GGA-PBEsol run on B2 RbI, biaxially strained by -2% in the (001) plane (remark: without LO-TO splitting) finished: highest zone-center phonon = 70 cm⁻¹; vs lab value: RbI (Fm-3m): highest zone-centre phonon = 76 cm⁻¹ (film, far-infrared transmission)
GGA-PBE run on ordered Mg₀.₅Cd₀.₅S₀.₅Se₀.₅ (space group P3m1), biaxially strained by -2.4% in the (101̄0) plane finished: lowest optical phonon at the zone centre (negative if imaginary) = 53.72 cm⁻¹, mean electronic relative permittivity = 5.460, long-wavelength refractive index (mean over directions) = 2.337
r²SCAN run on Pb₂Pd (space group I4/mcm), biaxially strained by +4.5% in the (001) plane finished: lattice constant a = 7.251 Å, lattice constant c = 5.682 Å, density = 11.58 g/cm³, mean distance to the nearest neighbour = 2.990 Å, shortest distance from Pd to its first shell of neighbours = 2.841 Å, longest distance from Pd to its first shell of neighbours = 3.064 Å; vs lab value: unstrained Pb2Pd (I4/mcm): a = 6.865, c = 5.844 Å (diffraction)
GGA-PBEsol run on gray antimony (Sb) finished: elastic constant C44 = 41.74 GPa; vs lab value: C44 = 39.3 GPa (single crystal, 295 K)
revTPSS run on Al₂Ga₂B₃As₇ (space group I4̄m2), uniaxial strain ∥ [100]: +2.4% finished: hole mass (harmonic mean over directions) = 0.208 m_e
WC run on HfTiVN3 (space group P-3m1), P-3m1 order with 0% unlike pairs (remark: doubtful: it includes the strain energy of another functional's geometry) finished: energy relative to the P3m1 order = 3.161 meV/atom
PBE+D3 run on double perovskite BiCuCs₂Cl₆, 8 GPa finished: electron effective mass = 0.38 electron masses
PBEsol+D3 run on SrPbPI, sheet (remark: without LO-TO splitting) finished: highest zone-center phonon = 274 cm⁻¹
DFT-LDA run on Al₆N₃P₂As (space group P3m1), same cell size and shape as Ga₆N₃P₂As finished: density of states within about 0.4 eV of the Fermi level = 0.065 states/eV per atom
PW91 run on ordered TiVSi₁.₅Ge₀.₅ (space group Pm), uniaxial strain ∥ [100]: +2.4%, transverse dimensions constant finished: calculated band gap = 0.00 eV
GGA-PBEsol run on ordered Na₀.₇₅Li₀.₂₅S (space group P3̄m1), biaxially strained by -2.4% in the (0001) plane (remark: doubtful) finished: electron effective mass = 0.50 electron masses
GGA-PBEsol run on ordered KHgP₀.₅Sb₀.₅ (space group P6̄m2) finished: volume = 30.8 Å³ per atom
PET-MAD-S 1.6 (machine-learned potential) run on PtZn₄SeTe₄ (space group P4mm) (remark: without LO-TO splitting) finished: highest zone-center phonon = 197 cm⁻¹
Tersoff (force field) run on wurtzite SiC, biaxially strained by -0.8% in the (101̄0) plane finished: energy relative to the unstrained cell = 2.257 meV/atom, mean in-plane stress, positive in tension = -4.668 GPa
GGA-PBEsol run on TlCrRb₂F₆ (space group Fm3̄m) finished: magnetic moment = 0.30 μB per atom
GGA-PBEsol run on Y3ScCu4 (space group Im-3m) finished: volume = 19.2 Å³ per atom